1. Ba2ThS6 (P42/nmc): DFT-PBEsol volume 26 Å3/atom [measured: volume 26.68 Å³/atom (100 K, diffraction)]